We ran PET-OMAD-S (machine-learned potential) on tetragonal Sr₂HfZrO₆ (P4/mbm) ((001)-plane biaxial strain: -2.4%) and found that its volume per atom is 13 Å³ per atom.

We ran PBEsol on Cu2InGaSe4 (I-4) and found that its volume per atom is 23 Å³ per atom.

When tetragonal WMoO₆ (P4mm) is calculated with PBE, the volume per atom is 14 Å³ per atom.

We ran PBE on rhombohedral CdHgS₂ (R3m) ((0001)-plane biaxial strain: -1.2%) and found that its volume per atom is 26 Å³ per atom.

When fergusonite YNbO₄ is calculated with vdW-DF, the volume per atom is 13 Å³ per atom. In the lab, it shows a volume of 12.22 Å³/atom (diffraction).

When niccolite (NiAs) is calculated with PBEsol, the volume per atom is 14 Å³ per atom. Experiment gives it a volume of 14.07 Å³/atom (diffraction).

We ran PBE on rhombohedral LaYSc₂O₆ (R32) and found that its volume per atom is 13 Å³ per atom.

When hexagonal Au₃Sn (P6̄m2) (at 10 GPa) is calculated with LDA, the volume per atom is 17 Å³ per atom.